[r²SCANh] triclinic Ba31CaTi7SiN32 (#1): cell volume per atom = 20.8 Å³ per atom
[r²SCAN] tetragonal Ba2CuUO6 (#87): cell volume per atom = 14.9 Å³ per atom
[r²SCAN] orthorhombic Be2P2O7 (#62): cell volume per atom = 11.0 Å³ per atom
[HSE06] SiC (Aem2): cell volume per atom = 10.7 Å³ per atom [lab value: SiC (R3m): volume = 10.36 Å³/atom (diffraction)]